At the HSE06 level, the (1 1 0) Ti2MoCu surface (space group Fm-3m) (6.5 Å thin film) shows a computed band gap E_g of 0.00 eV.
When MgB4 (Pnma) is measured, the volume is 9.04 Å³/atom (diffraction). According to PET-MAD-S 1.6 (machine-learned potential), magnesium tetraboride (space group Pnma) has a cell volume per atom of 9.0 Å³/atom.
According to SCAN+rVV10, Ti2CSb (space group R-3m) has a density of states within about 0.2 eV of the Fermi energy of 0.803 states/eV per atom and a mean magnitude of the group velocity on the Fermi surface of 4.034 10⁵ m/s.
According to PBEsol, Fe7Ni (space group I4/mmm) has a density of states within about 0.4 eV of the Fermi energy of 1.079 states/eV per atom, a spin polarisation in the vicinity of the Fermi level of -5.81 % and a maximum spin magnetic moment on a single atom of 2.465 Bohr magnetons.
According to PBEsol, the (0 1 0) ordered Ba0.2Sr0.8O surface (space group C2/m) (7.3 Å thin film) has an electron affinity χ of 1.19 eV.
According to PET-MAD-S 1.6 (machine-learned potential), the (0 1 0) ordered Cd0.4Hg0.6S0.2Te0.8 surface (space group Cm) (9.0 Å thin film) has a surface energy σ of 0.21 J/m².
At the PET-OMat-S (machine-learned potential) level, ordered V2NbMo0.5W0.5Te8 (space group Amm2) (remark: doubtful: it includes the strain energy of another functional's geometry) shows an excess enthalpy over a mechanical mixture of Pmm2 V2NbMoTe8 and Pmm2 V2NbWTe8 of 1.165 meV per atom.
According to r²SCAN+SOC, the (0 1 0) CsRbTlBi surface (space group Imm2) (9.4 Å thin film) (remark: doubtful: it includes the strain energy of another functional's geometry) has a surface energy σ of 0.25 J/m².
At the r²SCAN+D3(BJ) level, As substituting for N (next to 4 Sc and 2 Y) in Y2Sc3InN6 (space group P2/m) (1 in 12) shows a substitutional energy of 3.57 eV.
At the sX-LDA level, Al substituting for Sn in Mg9GaSn2 (space group P4/mmm) (1 in 8) shows a density of states within about 0.4 eV of the Fermi energy of 0.357 states/eV per atom.
In the lab, bulk GaAs0.5Sb0.5 (alloy, F-43m) shows a band gap of 0.81 eV. At the PBEsol level, the (1 1 0) chalcopyrite-ordered GaAs0.5Sb0.5 surface (8.4 Å thin film) shows a computed minimum direct band gap of 1.040 eV.
According to optB88-vdW, substitutional lanthanum on the strontium site (La_{Sr}) in Sr2Pd4InAs3 (space group C222) (sublattice concentration 1/6) has a density of states within about 0.4 eV of the Fermi energy of 0.536 states/eV per atom.
At the rVV10 level, substitutional titanium on the manganese site (Ti_{Mn}) in manganese ditelluride (space group P-3m1) (sublattice concentration 1/9) shows a cell parameter a of 3.891 Å, a unit-cell parameter c of 6.180 Å, an avg. dopant–NN distance (6 neighbors) of 2.780 Å and a relative variation of the volume per atom of 0.942 %.
According to HSE12s, CaFeC (space group P4/nmm) has a computed band gap E_g of 0.00 eV.
According to r²SCAN+D3(BJ), the neutral antimony vacancy (V_{Sb}) in SbSe (space group C2/m) (36 atoms per supercell) has an average nearest-neighbor outward relaxation at the defect site of -0.241 Å and a displacement d_max of the most displaced host atom of 0.793 Å.
According to r2SCAN, Y6As2PS3 (space group P-1) has a density of states within about 0.4 eV of the Fermi energy of 0.300 states/eV per atom.
At the HSE06 level, the (10-10) Cs2InBiI6 surface (space group R-3) (5.1 Å thin film) shows an average nearest-neighbor distance of 3.132 Å, a separation of the film's two opposite outermost atomic planes of 4.505 Å and a minimum atomic pair distance r_min of 2.871 Å.
According to mBEEF, the neutral selenium vacancy (V_{Se}) (site 1 of 2) in Hf2NbSe2Te4 (space group P3m1) (36 atoms per supercell) has a density of states within about 0.4 eV of the Fermi energy of 0.444 states/eV per atom.
At the HSE06+D3(BJ) level, a neutral S vacancy (site 4 of 10) in NbTi2Mo2S10 (space group Cm) (30-atom cell) shows a density of states within about 0.4 eV of the Fermi energy of 0.216 states/eV per atom.
According to PBEsol, the (1 0 0) CaPdBi surface (space group Pnma) (3.7 Å thin film) has a surface energy σ of 0.84 J/m².
According to HSE06, HfMoNi6 (space group P-6m2) has a density of states within about 0.4 eV of the Fermi energy of 0.365 states/eV per atom.
In experiments on AlAs (F-43m), the volume is 22.67 Å³/atom (diffraction). According to SevenNet-0 (machine-learned potential), aluminium arsenide has a cell volume per atom of 23.5 Å³/atom.
At the r2SCAN level, Ti4Nb4Mo7Pb (space group Imma) (two widely spaced dopants) shows a shortest Pb···Pb pair distance d_min of 5.535 Å.
At the mBEEF level, the (0 1 0) calcium metatantalate surface (space group C2/m) (7.6 Å thin film) (remark: doubtful: it includes the strain energy of another functional's geometry) shows a surface energy σ of 0.96 J/m².
According to PBEsol, Ba8Ca (space group I4/mmm) has a cell volume per atom of 56.5 Å³/atom.
At the PET-OMat-S (machine-learned potential) level, the (1 0 0) Cu2GeS2Te surface (space group Imm2) (5.9 Å thin film) shows a surface energy σ of 0.32 J/m².
According to r2SCAN, the (001) surface of VNbO4 (space group I41/a) (5.1 Å film) (remark: doubtful: the cells may differ in a second way, such as a distortion that only some of them made, so their differences needn't come from the stated change) has a surface energy σ of 0.67 J/m².
According to PBEsol, the (1 0 0) ordered GaAs0.8Sb0.2 surface (space group I-4) (4.5 Å thin film) (remark: doubtful) has a work function of 4.59 eV.
According to r²SCAN+D4, ordered In0.5Ga0.5Se (space group Pmma) has an electron effective mass m* of 0.14 m_e.
At the PBEsol level, CoPtO3 (space group Cmmm) shows a formation enthalpy of -0.72 eV/atom.
At the HSE06@PBE level, an atomically thin sheet of ordered PbS0.5Te0.375Se0.125 (remark: doubtful) shows an ionization potential (IP) of 4.51 eV.
According to r2SCAN, CuGe2P3 (space group Cc) has a formation enthalpy of -0.14 eV/atom.